{"compound": "B20 PdAl", "system": "Na_{Pd} defect, on 1 of 16 sublattice sites", "method": "TM", "remark": "doubtful: it includes the strain energy of another functional's geometry", "substitutional energy [eV]": 3.06}
{"compound": "Hf4InSn", "space_group": "P4/mcc, no. 124", "system": "(101) face, 8.6 Å thick", "method": "HSEsol", "workfunction [eV]": 3.87}
{"compound": "CaSc4Ni5", "space_group": "P4/mmm, no. 123", "method": "DFT (LDA)", "remark": "doubtful: it includes the strain energy of another functional's geometry", "enthalpy of formation [eV/atom]": -0.39}
{"compound": "Zr3GeO8", "space_group": "I-42m, no. 121", "system": "Cr_{Ge} defect, on 1 of 4 sublattice sites", "method": "DFT (r2SCAN)", "total spin magnetic moment of the cell [Bohr magnetons]": 2, "largest local spin magnetic moment μ_spin [Bohr magnetons]": 1.657}
{"compound": "Cs2PdS2", "space_group": "Cmc21", "system": "(100) surface, 3.7 Å film", "method": "DFT (r2SCAN)", "specific surface energy [J m⁻²]": 0.47}
{"compound": "Cu4Zn2Sn2SeS3Te4", "space_group": "Cm, no. 8", "method": "HSE03", "computed electronic band gap [eV]": 0.15}
{"compound": "MgRhZn", "space_group": "I4mm, no. 107", "system": "Sn_{Zn} defect, on 1 of 9 sublattice sites", "method": "DFT (PBEsol)", "mean density of states in a window of roughly ±0.4 eV centred on EF [states/eV per atom]": 0.318}
{"compound": "orthorhombic perovskite strontium hafnate", "space_group": "Pnma, no. 62", "system": "S_{O} defect (site 1 of 2), on 1 of 24 sublattice sites", "expt.": "SrHfO3 (Pnma): band gap = 6.1 eV (film, spectroscopic ellipsometry)", "method": "HSEsol", "computed largest gap near EF [eV]": 5.029, "computed energy gap between occupied and unoccupied states [eV]": 5.029}
{"compound": "CrMo2WPt4Pd4", "space_group": "Pmm2, no. 25", "method": "MACE-MPA-0 (machine-learned potential)", "Voigt–Reuss–Hill shear modulus [GPa]": 103.5, "VRH Young's modulus [GPa]": 270.4, "highest Γ-point phonon frequency of the simulation cell [cm⁻¹]": 195.6, "ΔH_mix relative to MoWPt2Pd2 (Pmm2) and CrMoPt2Pd2 (Pmm2) [meV atom⁻¹]": 0.254, "Hill-averaged Poisson ratio": 0.306, "polycrystalline longitudinal elastic wave velocity vl [km/s]": 4.998}
{"compound": "BaPbAl4S8", "space_group": "P422, no. 89", "method": "HSE06+BSE", "n(589 nm) with excitonic effects": 2.513}
{"compound": "Au2Ag", "space_group": "I4/mmm, no. 139", "system": "(001) face, 6.1 Å thick", "method": "r2SCAN+SOC", "specific surface energy [J m⁻²]": 0.96}
{"compound": "MgCoGe", "space_group": "P4/nmm, no. 129", "system": "(100) face, 17.3 Å thick", "method": "r2SCAN+rVV10", "workfunction [eV]": 4.38}
{"compound": "V5Ge", "space_group": "Cmmm, no. 65", "method": "optB88-vdW", "remark": "doubtful: it includes the strain energy of another functional's geometry", "enthalpy of formation [eV/atom]": -0.13}
{"compound": "ordered YTe0.5Se0.5", "space_group": "P4mm, no. 99", "system": "(110) face, 11.6 Å thick", "method": "WC", "workfunction [eV]": 2.99}
{"compound": "Cs2AgVS4", "space_group": "Fddd, no. 70", "system": "(010) face, 13.9 Å thick", "method": "DFT (r2SCAN)", "specific surface energy [J m⁻²]": 0.23}
{"compound": "Mg3ZnO4", "space_group": "C2/m", "system": "neutral Zn vacancy, 32-atom cell", "method": "SCAN+rVV10", "total spin magnetic moment of the cell [Bohr magnetons]": 2, "largest local spin magnetic moment μ_spin [Bohr magnetons]": 0.272}
{"compound": "CsRb2Au3As2", "space_group": "R-3m, no. 166", "method": "r2SCAN+D3(BJ)", "remark": "doubtful: it includes the strain energy of another functional's geometry", "enthalpy of formation [eV/atom]": -0.58}
{"compound": "Rb2PdCl3I", "space_group": "Amm2, no. 38", "method": "WC", "computed smallest direct gap [eV]": 1.170}
{"compound": "SrPdPO5", "space_group": "C2/c, no. 15", "system": "neutral Li_{i} defect, supercell size: 32 atoms, reference: pure elements", "method": "DFT (LDA)", "remark": "doubtful: it includes the strain energy of another functional's geometry", "ΔEf [eV]": -3.22}
{"compound": "ordered HfSe1.2Te0.8", "space_group": "Cm, no. 8", "system": "isolated sheet, 1L", "method": "rVV10", "workfunction [eV]": 4.96}
{"compound": "MoRu2Ni", "space_group": "P4/mmm", "system": "Au substituting for Ru, 1 in 16", "method": "PET-OMat-S (machine-learned potential)", "substitutional energy [eV]": 0.66}
{"compound": "ordered AlP0.5As0.5", "space_group": "R-3m, no. 166", "system": "Sb_{As} defect, 12.5% Sb doping", "method": "hybrid DFT (HSE06)", "mean density of states in a window of roughly ±0.4 eV centred on EF [states/eV per atom]": 0.238}
{"compound": "Ni2Cu", "space_group": "C2/c, no. 15", "system": "(001) face, 10.1 Å thick", "method": "MACE-MPA-0 (machine-learned potential)", "specific surface energy [J m⁻²]": 1.80}
{"compound": "Y12Pb2As7Sb7", "space_group": "R-3", "system": "far pair", "method": "optB88-vdW", "mean density of states in a window of roughly ±0.4 eV centred on EF [states/eV per atom]": 0.316}
{"compound": "Ti2InN", "space_group": "P63/mmc", "system": "Sn substituting for In, 1 in 8", "method": "DFT (PBEsol)", "substitutional energy [eV]": -0.10}
{"compound": "ordered In0.25Ga0.75", "space_group": "P4mm, no. 99", "system": "Mg_{In} defect, on 1 of 8 sublattice sites", "method": "DFT (PBEsol)", "substitutional energy [eV]": -0.42}
{"compound": "Sr3CaPd4P4", "space_group": "Pmm2", "method": "MACE-MPA-0 (machine-learned potential)", "bulk modulus K [GPa]": 75}
{"compound": "YIr4Ga6", "space_group": "I-42m, no. 121", "system": "(001) face, 9.2 Å thick", "method": "DFT (r2SCAN)", "computed electronic band gap [eV]": 0.00}
{"compound": "Ta2Ni2GeSi", "space_group": "Pmc2_1, no. 26", "system": "(110) face, 9.8 Å thick", "method": "hybrid DFT (HSE06)", "workfunction [eV]": 5.14}
{"compound": "ZrRh6Ge4", "space_group": "P-6m2, no. 187", "system": "neutral C_{i} defect, calculated in a cell of 33 atoms", "method": "SCAN", "mean density of states in a window of roughly ±0.4 eV centred on EF [states/eV per atom]": 0.423}
{"compound": "LaYPS", "space_group": "R3m, no. 160", "system": "neutral V_{S} defect, calculated in a cell of 52 atoms", "method": "rev-vdW-DF2", "mean density of states in a window of roughly ±0.4 eV centred on EF [states/eV per atom]": 0.377}
{"compound": "Ge5Te6", "space_group": "C2/m, no. 12", "method": "PET-OMAD-S (machine-learned potential)", "lowest zone-center optical phonon frequency (negative if imaginary) [cm⁻¹]": -26.81}